ZrSSe (space group C2/m, #12), two-dimensional crystal, 2-layer by HSE06@PBE -> computed minimum vertical band gap 1.519 eV
α-magnesium dichloride, two-dimensional crystal, layer number N = 1 by GLLB-SC -> computed minimum vertical band gap 10.53 eV; vs measured: bulk MgCl2 (R-3m): band gap 9.2 eV
(11-20)-oriented ilmenite-type magnesium metasilicate surface, 7.1 Å thick by HSEsol -> computed minimum vertical band gap 5.325 eV; vs measured: bulk MgSiO3 (enstatite, Pbca): band gap 8.8 eV (300 K, normal-incidence specular reflectance)
Rh2O3(II)-type indium sesquioxide by PBE -> computed minimum vertical band gap 0.836 eV; vs measured: In2O3 (cubic bixbyite, Ia-3): band gap 2.9 eV